With vdW-DF3-opt2, we obtain for ordered Mg₀.₅Zn₀.₅Ag in Fm3̄m a theoretical band gap E_g of 0.0 eV.
With HSE06 hybrid DFT, we obtain for a (1 1 0)-oriented Mg₃ZrPt₂ surface in Pmc2₁ (7.4 Å film) a theoretical band gap E_g of 0.0 eV.
With r²SCAN+rVV10, we obtain for a (1 1 0)-oriented OsAl surface in Pm3̄m (6.4 Å film) a theoretical band gap E_g of 0.0 eV. As measured, bulk OsAl (Pm-3m) has a band gap of 0 eV (a metal, no gap).
Calculations on Mo3VSe7Te in Cm with HSEsol yield a theoretical band gap E_g of 0.0 eV.
With MS-PBEl, we obtain for Ca₂Mg₃La in P4/mmm a theoretical band gap E_g of 0.0 eV.
Calculations on Co₆Pt₂Ni in C2/m with DFT (PBEsol) yield a theoretical band gap E_g of 0.0 eV.
With sX-LDA, we obtain for a two-dimensional crystal of In₂ZrSe₃ in P2₁/m (1 layer) a theoretical band gap E_g of 0.4 eV.
With HSE06 hybrid DFT, we obtain for a (1 0 1)-oriented IrAuSn₄ surface in P4/mmm (11.3 Å film) a theoretical band gap E_g of 0.0 eV.
With HISS, we obtain for the (100) surface of Cs3AgF4 in Immm (4.0 Å film) a theoretical band gap E_g of 4.4 eV.
Calculations on a (1 0 0)-oriented Sr₂TiO₃F₂ surface in P4/nmm (7.5 Å film) with HSE12s yield a theoretical band gap E_g of 5.3 eV. In the lab, bulk Sr2TiO3F2 (P4/nmm) shows a band gap of 3.36 eV (powder, 295 K, diffuse reflectance).
With PBEsol+DMFT, we obtain for Cr2ZrS4 in C2/m a theoretical band gap E_g of 0.0 eV.
With HSE06 hybrid DFT, we obtain for a (0 1 0)-oriented beta-AgGaO₂ surface (3.5 Å film) a theoretical band gap E_g of 2.7 eV. As measured, bulk AgGaO2 (Pna21) has a band gap of 2.2 eV (powder).
With r²SCAN+rVV10, we obtain for a (0 0 1)-oriented Rb₂Te₅ surface in C2/m (10.2 Å film) a theoretical band gap E_g of 0.8 eV.
Calculations on a (0 1 0)-oriented CuPbAsO₄ surface in P1̄ (11.4 Å film) with HISS+SOC yield a theoretical band gap E_g of 3.7 eV.
Calculations on a (1 1 0)-oriented ordered CdS₀.₅Se₀.₅ surface in I4₁/amd (7.8 Å film) with r²SCAN+SOC yield a theoretical band gap E_g of 0.6 eV.
With HSE06 hybrid DFT, we obtain for Pt₇Ag₂ in P3̄1m a theoretical band gap E_g of 0.0 eV.
With HSE06 hybrid DFT, we obtain for CdGeN₂ in I4̄2d a theoretical band gap E_g of 2.0 eV.
Calculations on the (110) surface of Cs2KIrF6 in Fm-3m (12.8 Å film) with BLYP yield a theoretical band gap E_g of 1.8 eV.
Calculations on NbW₂Mo₃ in Cmmm with HSE12s+SOC yield a theoretical band gap E_g of 0.0 eV.
Calculations on a (1 0 0)-oriented CaScPt₂Al surface in I4̄m2 (10.4 Å film) with rev-vdW-DF2 yield a theoretical band gap E_g of 0.0 eV.
With HSE06 hybrid DFT, we obtain for Sc2InN3 in P4/nmm a theoretical band gap E_g of 1.3 eV.
With HISS, we obtain for Pt₄Ag in C2/m a theoretical band gap E_g of 0.0 eV.
With HSE06 hybrid DFT, we obtain for ordered CaBiO₂I₀.₂₅Br₀.₇₅ in Cm a theoretical band gap E_g of 4.2 eV.
With MS1, we obtain for TiW2NbO8 in Cmmm a theoretical band gap E_g of 0.0 eV.